| Compound | Space group | Case | Functional | Remark | Result | experiment |
|---|---|---|---|---|---|---|
| CaF2-type PtGa2 | - | - | DFT-PBEsol | without LO-TO splitting | maximum zone-center phonon frequency (no LO-TO splitting) 174 cm^-1 | - |
| Cd2SeTe | R3m | on the lattice of Hg2SeTe | PET-OMat-S (machine-learned potential) | - | bulk modulus B0 34 GPa | - |
| aluminum nitride (AlN) | Fm-3m, cubic | - | PET-OMAD-S (machine-learned potential) | - | cell volume per atom 8 Å³/atom | AlN (P63mc): volume 10.43 Å³/atom (diffraction) |
| strontium hafnium tin sulfide (Sr3HfSn2S9) | Cmmm, orthorhombic | - | DFT-PBEsol | - | cell volume per atom 24 Å³/atom | - |
| Sb4SeTe5 | P1, triclinic | +0.5% biaxial strain in the (010) plane | PBE+D3(BJ) | doubtful: it relaxed to a cell whose proportions differ from the given one's by over 8% | cell volume per atom 31 Å³/atom | - |
| vanadium tin selenide (VSnSe4) | - | freestanding sheet, -0.5% uniaxial strain in its plane, at right angles to a shortest lattice vector | DFT-PBEsol | - | lattice parameter along the a axis 3.483 Å; b-axis lattice constant 6.532 Å; average nearest-neighbor distance ⟨dNN⟩ 2.524 Å; separation of the outermost nuclei along the surface normal 3.129 Å; minimum first-shell distance around Se 2.473 Å; longest center-to-vertex distance in the Se coordination polyhedron 2.710 Å | - |
| SnSi3Ge4 | Cm, monoclinic | +0.75% biaxial strain in the (100) plane | PET-OMat-S (machine-learned potential) | - | cell volume per atom 24 Å³/atom | - |
| CaBe2CS | P3m1 | - | PBEsol+D3(BJ) | - | calculated energy gap 1.1 eV | - |
| ScGaO3 | R3c | - | DFT-r2SCAN | doubtful: it includes the strain energy of another functional's geometry | formation energy per atom -2.9 eV atom⁻¹ | - |
| MoSSe | P-6m2, hexagonal | +2% biaxial strain in the (0001) plane | PBE+D3(BJ) | doubtful | direction-averaged optical dielectric constant 14.08 | - |
| Cu6SeTe5 | Cm, monoclinic | - | DFT-PBEsol | - | cell volume per atom 23 Å³/atom | - |
| gallium aluminum nitride (GaAl3N4) | P-43m, cubic | -0.8% biaxial strain in the (001) plane | PBE+D3 | - | direction-averaged hole mass mh (harmonic mean) 0.937 m_0 | - |
| platinum telluride (PtTe2) | P-3m1, trigonal | - | r2SCAN+rVV10 | doubtful: it includes the strain energy of another functional's geometry | formation energy per atom -0.4 eV atom⁻¹ | formation enthalpy -14 kcal/mol, or -0.202 eV/atom (298 K) |
| AgNS2 | Imm2, orthorhombic | - | revTPSS | doubtful | mean density of states in a window of roughly ±0.2 eV centred on EF 0.402 states/eV per atom | - |
| In2Ga2SbBi3 | Pm, monoclinic | -3.6% biaxial strain in the (001) plane | DFT-PBEsol | - | cell volume per atom 26 Å³/atom | - |
| HfZrCN | P4/mmm | at 3 GPa | DFT-PBE | without LO-TO splitting | maximum zone-center phonon frequency (no LO-TO splitting) 548 cm^-1 | - |
| strontium aluminum silicide (SrAl2Si2) | P-3m1, trigonal | at 3 GPa | DFT-PBEsol | - | mean density of states in a window of roughly ±0.2 eV centred on EF 0.154 states/eV per atom | - |
| Ir2Ag3Cu11 | P3m1 | - | PET-OMat-S (machine-learned potential) | - | G_Hill 50.14 GPa; Young's modulus (Voigt–Reuss–Hill average) 135.2 GPa; elastic constant C11 240.2 GPa; elastic constant C12 130.2 GPa; elastic constant C13 94.62 GPa; elastic constant C33 225.2 GPa | - |
| HfZr3O8 | C2/m | - | DFT-PBE | - | cell volume per atom 13 Å³/atom | - |
| indium yttrium aluminum nitride (InYAl2N4) | P-42m, tetragonal | - | SCAN | - | calculated energy gap 1.6 eV | - |
| FePt2Au intermetallic | P4/mmm, tetragonal | - | MACE-MPA-0 (machine-learned potential) | not the ground state | bulk modulus B0 202 GPa | - |
| TaMnNiAl intermetallic | F-43m, cubic | on the lattice of TaMnIrAl | WC | - | magnetic moment 0.0 μ_B/atom | - |
| TiSiN2O | Cc, monoclinic | at 8 GPa | DFT-r2SCAN | doubtful | direction-averaged hole mass mh (harmonic mean) 3.347 m_0 | - |
| chalcopyrite CuInSe2 | - | +0.75% biaxial strain in the (001) plane | PET-OMat-S+D3(BJ) (machine-learned potential) | without LO-TO splitting | maximum zone-center phonon frequency (no LO-TO splitting) 210 cm^-1 | unstrained CuInSe2 (I-42d): highest zone-centre phonon 212 cm⁻¹ (unpolarised far-infrared reflectivity) |